Calculated properties

| Compound | Space group | Case | Theory | Remark | Result | observed |
|---|---|---|---|---|---|---|
| HfWRe | Imma | (013) surface | r2SCAN | - | workfunction 4.1 eV | - |
| YMg4Pd2 | P42/mnm | - | r2SCAN | - | volumetric mass density 4.64 g/cm^3; decomposition energy (negative if stable) 46 meV atom⁻¹; atomization energy per atom 3.23 eV per atom; DOS at E_F 0.50 per eV per atom | - |
| ScV6Ge6 | P6/mmm | - | r2SCAN | - | E_form -0.5 eV per atom | - |
| BaCu₂O₂ | I4₁/amd | - | r2SCAN | - | volume 16 Å3/atom | volume 16.48 Å³/atom (diffraction) |
| V₂Pt₃ | I4/mmm | - | r2SCAN | - | volume 14 Å3/atom | - |
| Fe2TeO6 | P42/mnm | neutral Te vacancy, Te-rich | r2SCAN+U | - | formation energy E_f 10.3 eV | - |
| marcasite-type NiSe₂ | Pnnm | - | r2SCAN | - | bulk modulus K 78 GPa | - |
| Ti₅Al₂C₃ | R3̄m | - | PBEsol | - | bulk modulus K 158 GPa | - |
| ZnGaSnSb3 | C2221 | - | r2SCAN+rVV10 | - | E_form -0.1 eV per atom | - |
| BaCu₆As₂ | P4/mmm | (001) face | r2SCAN | - | specific surface energy 0.6 J/m2 | - |
| Rh18Zn10SiB8 | P4/mbm | - | r2SCAN | - | magnetization M 0.0 μ_B/atom | - |
| MoPt₂ | Immm | (001) face | RPBE | - | specific surface energy 2.0 J/m2 | - |
| LaNi₃B | Imma | (121) face, nonmagnetic calculation | r2SCAN | - | specific surface energy 1.6 J/m2 | - |
| TiTeSe | P2₁/m | - | r2SCAN+D4 | - | E_form -1.1 eV per atom | - |
| Nb₂Fe₃Co | P6₃/mmc | - | r2SCAN | - | ΔE for the lowest-energy site swap of two unlike atoms -0.03 eV | - |
| ThNCl | P4/nmm | - | r2SCAN+rVV10 | - | shear modulus μ 48 GPa; E 124 GPa | - |
| Ga₂SiS | I4̄2d | - | HSE06 | - | theoretical band gap E_g 2.1 eV | - |
| ZnWF₆ | R3̄ | - | r2SCAN | - | E_form -2.6 eV per atom | - |
| DyPdCd₂ | Cmcm | (113) face | r2SCAN | - | workfunction 4.0 eV | - |
| InAlSb₂ | P4̄m2 | - | HSE06+D3 | - | magnetization M 0.0 μ_B/atom | - |
| YPd₅Te | P4/mmm | - | r2SCAN | - | surface energy for the energetically favored orientation and termination 0.19 J/m2; work function Φ for the most stable facet and termination 4.62 eV | - |
| Sr₃Ti₃O₈ | P4/mmm | - | r2SCAN | - | theoretical band gap E_g 0.0 eV | - |
| Ni₂TiSi | P6₃/mmc | - | r2SCAN | - | magnetization M 0.0 μ_B/atom | - |
| FeB₂O₄ | P1̄ | - | r2SCAN+U (on a learned potential's structures, which DFT didn't relax again where its forces were small, with any size correction from that potential's own relaxations) | - | diffusion barrier of interstitial hydrogen along the most favourable path 0.917 eV | - |
| TiBe8Sn7As12P4 | P1 | (230) surface | r2SCAN | may be polar | specific surface energy 0.9 J/m2 | - |
| Zr₂Cr₄Si₅ | Ibam | (110) face | r2SCAN | - | specific surface energy 1.8 J/m2 | - |
| Y₄PtTe | P2₁/m | - | r2SCAN | - | E_form -1.0 eV per atom | - |
| FeZn6 | C2/m | - | r2SCAN | - | maximum local moment m_max 2.67 μB; magnetic polarization J 0.26 T; modulus of the electron spin polarization P(E_F) 38 %; FM stabilisation energy against the most favourable competing order 10 meV per magnetic atom | - |
| CaPtSb | Pnma | neutral v_{Sb} | r2SCAN | - | M_tot(with vacancy) − M_tot(pristine) 0.00 μB | - |
| RhI₃ | C2/m | - | r2SCAN+D4 | - | shear modulus μ 11 GPa; E 29 GPa | - |
| Ta₃Mo₃N₄ | P4mm | - | r2SCAN | - | theoretical band gap E_g 0.0 eV | - |
| CrIr₅ | Cmmm | - | r2SCAN | - | volume 14 Å3/atom | - |